Crystal	Space group	System	Functional	Remark	Result	expt.
RuCo4Ni3	Pmm2	-	BLYP	doubtful: it includes the strain energy of another functional's geometry	formation energy from the elements 0.13 eV per atom	-
Hf2MoSiC4	P3m1, #156	ordered P3m1 structure with 30% unlike-atom pairs	PET-MAD-S 1.6 (machine-learned potential)	-	average volume per atom 13.7 Å^3/atom	-
AlB2-type chromium diboride	-	-	r²SCAN	-	magnetic moment per atom 0.67 μB/atom	-
In2AlPAs2	P3m1, #156	at a pressure of 3 GPa	mTASK	-	directional harmonic mean hole mass ⟨1/mh*⟩⁻¹ 0.244 m_e	-
NbMo3Se6Te2	P3m1, #156	at a pressure of 2 GPa	r2SCAN+D3(BJ)	-	DOS within ~0.4 eV of EF 0.269 states/eV per atom	-
AlMoCo10	R-3, #148	-	SevenNet-l3i5 (machine-learned potential)	-	compression modulus 204 GPa	-
Mg3BN3 (magnesium boronitride)	P4/mmm, #123	under biaxial strain of -0.75% in the (100) plane	GGA-PBEsol	without LO-TO splitting	maximum zone-center phonon frequency (no LO-TO splitting) 1752 cm-1	-
HfTiZr2Se2Te6	P1, #1	-	r2SCAN+D3(BJ)-ATM	-	DOS within ~0.4 eV of EF 0.271 states/eV per atom	-
C4O2Se4	P21/c	-	PBEsol+D3(BJ)	-	average electron effective mass 3.72 m_e	-
C4H6S	C2/c, #15	-	DFT-LDA	-	theoretical minimum direct band gap 1.709 eV	-
Sb2Te3 (diantimony tritelluride)	R-3c, #167	+2% axial strain in the [1-100] direction	SCAN	-	average volume per atom 35.7 Å^3/atom	unstrained Sb2Te3 (R-3m): volume = 31.24 Å³/atom (diffraction)
NaLaSn2O6	P4/mmm, #123	-	MACE-MPA-0 (machine-learned potential)	-	min. optical phonon freq. at Γ (imag. as negative) -60.22 cm-1	-
Ta2WGe2	P4/mbm	-	r2SCAN+SOC	-	DOS within ~0.2 eV of EF 0.501 states/eV per atom	-
Ir2Rh4Al3Ge3	Pmmm, #47	-	GGA-PBEsol	without LO-TO splitting	maximum zone-center phonon frequency (no LO-TO splitting) 341 cm-1	-
GaSBr	Amm2	-	r2SCAN+D3(BJ)	-	average electron effective mass 0.29 m_e	-
M'-YTaO4	P2/c	+3.6% shear strain between [010] and [001]	GGA-PBEsol	-	average electron effective mass 1.65 m_e	-
Ba2SnPbO6	P4/mmm, #123	-	GGA-PBEsol	-	DOS within ~0.2 eV of EF 0.199 states/eV per atom	-
Pb2CdSnTe4	R-3m, #166	-	r²SCAN	-	Debye characteristic temperature from elastic data 164.9 K	-
Ta6AgAu	P4/mmm	-	GAM	-	theoretical band gap 0.00 eV	-
BaRhO6I	P312	-	MACE-MPA-0 (machine-learned potential)	-	compression modulus 78 GPa	-
SrLa2SnO6	R-3, #148	at the lattice parameters of CaLa2SnO6	WC	-	theoretical band gap 4.00 eV	-
CsNaHgBi	R3m, #160	-	PET-OMat-S (machine-learned potential)	-	Voigt–Reuss–Hill shear modulus 3.02 GPa; VRH Young's modulus 7.93 GPa; stiffness matrix element C11 20.51 GPa; stiffness matrix element C12 12.28 GPa; stiffness matrix element C13 -1.63 GPa; stiffness matrix element C33 12.65 GPa	-
AuCoS2	R-3m	-	MACE-MPA-0 (machine-learned potential)	-	Voigt–Reuss–Hill shear modulus 30.18 GPa; VRH Young's modulus 81.59 GPa; stiffness matrix element C11 108.8 GPa; stiffness matrix element C12 49.89 GPa; stiffness matrix element C13 83.54 GPa; stiffness matrix element C33 284.8 GPa	-
RuCo3Ge3Si	R3, #146	-	HSE	doubtful: it includes the strain energy of another functional's geometry	formation energy from the elements -0.27 eV per atom	-
AgCuS6	C2/m, #12	-	DFT-LDA	doubtful: it includes the strain energy of another functional's geometry	formation energy from the elements -0.18 eV per atom	-
MgCu2TiSe4	I-4, #82	-	MACE-MPA-0 (machine-learned potential)	-	average volume per atom 23.6 Å^3/atom	-
Ca2PdAu3Cd2	P3m1, #156	at the lattice parameters of Ca2PdAu3In2	MACE-MPA-0 (machine-learned potential)	-	Voigt–Reuss–Hill shear modulus 20.50 GPa; VRH Young's modulus 54.80 GPa; stiffness matrix element C11 92.03 GPa; stiffness matrix element C12 56.49 GPa; stiffness matrix element C13 34.46 GPa; stiffness matrix element C33 77.01 GPa	-
Sn4SiCGe4	P1	-0.5% biaxial strain in the (001) plane	r²SCAN	-	distance from Ge to its farthest first-shell neighbor 2.664 Å; ε⊥ (normal to the (001) plane) 0.320 %	-
Au4Al5	P-1, #2	-	HSE	-	formation energy from the elements -0.27 eV per atom	-
hexagonal hafnium diboride	-	+3% axial strain in the [1-100] direction	HSE	-	theoretical band gap 0.00 eV	unstrained HfB2 (P6/mmm): band gap = 0 eV (a metal, no gap)
Au3TeSe3Br	R3m, #160	at the lattice parameters of Ag3TeSe3Br	GGA-PBEsol	-	theoretical band gap 0.00 eV	-
Fe3Ir	P4/mmm, #123	-	PET-OMat-S (machine-learned potential)	-	min. optical phonon freq. at Γ (imag. as negative) 128.7 cm-1	-